Computed values

Formula	Space group	System	lab value	Theory	Remark	Result
Pb4SnSe2Te3(010)	Cm	8.9-Å-thick slab	-	DFT (PBEsol)	-	CBM depth below vacuum 3.9 eV
BeAl2SiN4	I-42m	cadmium on the aluminum site, substitution level 1/16	-	DFT (r2SCAN)	-	a 4.233 Å; lattice parameter c 8.519 Å; mean distance between the dopant and its 4 nearest neighbours 2.118 Å; ΔV_atom/V_atom 1.474 %
SnGeS2Se2	P1	-	-	SCAN	doubtful	mh* (harmonic average over directions) 0.592 m0
TaVWSi6	Fmm2	-	-	PET-OMAD-S (machine-learned potential)	-	average volume per atom 13 Å3/atom
Mg3FeAl9Si5	P-62m	cadmium on the aluminum site (3-fold site), substitution level 1/18	-	vdW-DF3-opt1	doubtful: it includes the strain energy of another functional's geometry	substitution energy E_sub 0.9 eV
YMn2Ge2	I4/mmm	neutral germanium-site vacancy, vs. pure elements, 25 atoms/cell	-	DFT (LDA)	doubtful: it includes the strain energy of another functional's geometry	E_f 3.3 eV
GeSi7	R-3m	Sb substituting for Ge, under +0.8% of biaxial strain in the (0001) plane ({111} on the underlying cubic axes), 1 in 4	-	revTPSS	-	average DOS within approximately ±0.4 eV of the Fermi level 0.443 states/eV per atom
ScHfAg(110)	Pnma	8.5-Å-thick slab	-	hybrid DFT (HSE06)	doubtful: it includes the strain energy of another functional's geometry	surface energy γ 1.6 J/m²
Zr2RuGe2	P4/mbm	-	-	DFT (PBEsol)	-	lowest optical phonon frequency at Γ (imaginary shown as negative) -36.43 cm^-1
Nb10Ge7	P-31m	-	-	DFT (PBEsol)	-	enthalpy of formation -0.5 eV atom⁻¹
Pd2AuSn4(0001)	R-3m	9.2-Å-thick slab	-	DFT (r2SCAN)	-	surface energy γ 0.9 J/m²
YbNi4As2(001)	P4_2/mnm	3.7-Å-thick slab	bulk YbNi4As2 (P42/mnm): band gap = 0 eV (a metal, no gap)	hybrid DFT (HSE06)	-	calculated VBM–CBM gap 0.0 eV